Simulation summary

Measurements on Ag5Sr (P6/mmm) find a volume of 21.29 Å³/atom (diffraction). cubic Ag$_5$Sr (space group F$\bar{4}$3m) was studied in MACE-MPA-0 (machine-learned potential), where its volume equals 21.8 Å³/atom. trigonal Ga$_2$In$_4$P$_3$As$_3$ (space group P3m1) (pressurized to 1 GPa) was studied in DFT-PBEsol, where its volume equals 24.6 Å³/atom. rhombohedral AlZnPTe (space group R3m) was studied in DFT-HSE06, where its volume equals 24.2 Å³/atom. Within DFT-HSE06, trigonal AgBa$_2$ (space group P$\bar{3}$m1) is found to have a volume of 54.1 Å³/atom. hexagonal Mo$_3$N (space group P6$_3$22) was studied in MACE-MPA-0 (machine-learned potential), where its volume equals 13.6 Å³/atom. tetragonal Pb$_2$Ba$_2$SbSe$_2$Br (space group I4/mmm) was studied in HISS, where its volume equals 35.7 Å³/atom. Within PET-OMAD-S+D3(BJ) (machine-learned potential), rhombohedral BiLi$_2$K (space group R$\bar{3}$m) is found to have a volume of 25.7 Å³/atom. Within vdW-DF2, half-Heusler BiCoZr is found to have a volume of 21.7 Å³/atom.